Calculated properties

cubic Laves phase ScIr2, in the UIr2 lattice | DFT (r2SCAN) | Poisson's ratio (Hill): 0.293 | longitudinal wave velocity of the polycrystalline aggregate: 4.598 km s⁻¹ | polycrystalline shear wave velocity: 2.486 km s⁻¹ | θD from elastic constants: 316.3 K
1T-NbSe2 [P-3m1] | r2SCAN+rVV10 | V/N: 22.3 A^3/atom [experiment: NbSe2 (P-6m2): volume 21.56 Å³/atom (diffraction)]
LaAu2Cu2 [I4/mmm, No. 139] | hybrid DFT (HSE06) | compression modulus: 89 GPa
Hf2TiCrN4 [Pmm2, No. 25], +1.6% (100) biaxial strain | SevenNet-l3i5 (machine-learned potential) | elastic strain energy: 6.042 meV atom⁻¹ | average in-plane stress (tensile positive): 5.640 GPa
Ru4IrPdGe2 [P-4m2, No. 115] | HSE03 | electronic density of states near the Fermi level (within about 0.2 eV): 0.428 states/eV per atom
CdZn3Te4 [P-4m2] | DFT (r2SCAN) | V/N: 30.2 A^3/atom
Mo8Ni [I4/mmm, No. 139] | BLYP (remark: doubtful: it includes the strain energy of another functional's geometry) | ΔEf: 0.12 eV atom⁻¹
Li4Si2S5O [Cm, No. 8] | hybrid DFT (HSE06) | ΔEf: -1.27 eV atom⁻¹